First-principles data

Compound & Symmetry & Case & measured & Method & Computed band gap [eV] \\
\hline
CaCoSb2 & P4/nmm, No. 129 & (101) facet, 7.8 Å film & - & r²SCAN+rVV10 & 0.00 \\
hexagonal PdTe & - & - & band gap = 0 eV (NiAs type, a metal, no gap) & HSE06 & 0.00 \\
Sn3SSe5 & P31m & - & Sn3SSe5 (alloy, P-3m1): optical gap = 1.41 eV (300 K, piezoreflectance) & HSE06+D3(BJ) & 1.46 \\
C5Nb2TaV2 & C2/m, No. 12 & - & - & rev-vdW-DF2 & 0.00 \\
BaO8RuV2 & P-3m1, No. 164 & (10-10) facet, 4.8 Å film & - & PBEsol+DMFT & 0.00 \\
InNbO6Sr2 & P21/c, No. 14 & (010) facet, 11.5 Å film & - & HSE06 & 4.20 \\
AlGa2P2Sb & Imm2, No. 44 & - & - & MVS & 1.41 \\
As2In5SbSnTe & P1, No. 1 & - & - & HSE06 & 0.18 \\
AuBr2CuI4Rb2 & Fmmm, No. 69 & - & - & HSE06 & 1.40 \\
Sb2SeY3 & P-3m1, No. 164 & (11-20) facet, 4.2 Å film & - & HSE06 & 0.00 \\
F4OV2 & C2/c, No. 15 & - & - & vdW-DF2 & 0.74 \\
Hf2CoGe2 & P4/mbm & (100) surface, 9.3 Å film & - & r²SCAN & 0.00 \\